Computed values

compound & symmetry & case & theory & remark & result & experiment \\
\hline
CSe2 & Pa-3 & - & rVV10 & - & hole mass (harmonic mean over directions) 1.057 m_e; shear modulus (Hill average) 3.68 GPa; Young's modulus (Hill average) 9.80 GPa; elastic constant C11 13.24 GPa; elastic constant C12 7.91 GPa & - \\
WMoO6 & - & sheet, +0.8% biaxial strain in its plane & r2SCAN & - & electron effective mass 0.60 electron masses & - \\
RbLuO2 & R-3m & on the lattice of RbScO2 & PBEsol0 & - & calculated band gap 5.58 eV & - \\
HgZn4S2Te3 & R3m & +1% biaxial strain in the (0001) plane & BEEF-vdW & - & energy relative to the unstrained cell 1.125 meV/atom; mean in-plane stress, positive in tension 0.770 GPa & - \\
LiNaCs$_4$B$_2$P$_4$ & No. 8 & - & r2SCAN & - & onset of strong absorption (10 per μm) 2.419 eV; reflectance at 589 nm 22.42 %; refractive index at 589 nm 2.799; extinction coefficient at 589 nm 0.004; refractive index at 193 nm 1.755; extinction coefficient at 193 nm 0.912 & - \\
Ag$_2$PbC$_2$O$_6$ & No. 147 & on the lattice of CaAg2C2O6 & r2SCAN+rVV10 & - & calculated smallest direct gap 3.169 eV & - \\
Zn$_3$Pb$_3$Se$_5$Te & No. 156 & - & HLE16 & - & hole mass (harmonic mean over directions) 0.456 m_e & - \\
C$_{12}$H$_{12}$S$_4$ & No. 14 & at 3 GPa & r2SCAN+D4 & - & calculated smallest direct gap 1.270 eV & - \\
NpSn3 & P4/mmm & - & MS1 & - & volume 23.7 Å³ per atom & NpSn3 (Pm-3m): volume = 24.77 Å³/atom (diffraction) \\
LaAlS3 & R-3c & - & MACE-MPA-0+D3(BJ) (machine-learned potential) & doubtful: the cell is unstable against strain in DFT & bulk modulus 101 GPa & - \\
GaCoSrO$_6$ & No. 162 & - & PET-OMat-S (machine-learned potential) & - & bulk modulus 85 GPa & - \\
copper metavanadate (CuV$_2$O$_6$) & No. 2 & +2% uniaxial strain along [001], other dimensions held & PBEsol & - & calculated band gap 0.55 eV & - \\